Simulation summary

We ran MACE-MPA-0 (machine-learned potential) on Mg2SnS4 in P-3m1, trigonal (remark: without LO-TO splitting) and found that its highest phonon wavenumber at q = 0 (without LO–TO splitting) is 370 cm-1. As measured, Mg2SnS4 (Pnma) has a highest zone-centre phonon of 400 cm⁻¹ (Raman). When Rh5Pt in P-62m, hexagonal is calculated with DFT-PBEsol (remark: without LO-TO splitting), the highest phonon wavenumber at q = 0 (without LO–TO splitting) is 240 cm-1. When SiHBr3 in P63 is calculated with vdW-DF-cx (remark: doubtful: it relaxed to a cell whose proportions differ from the given one's by over 8%; without LO-TO splitting), the highest phonon wavenumber at q = 0 (without LO–TO splitting) is 2198 cm-1. We ran MACE-MPA-0 (machine-learned potential) on Na3TaSe4 in I-42m, tetragonal (remark: without LO-TO splitting) and found that its highest phonon wavenumber at q = 0 (without LO–TO splitting) is 261 cm-1.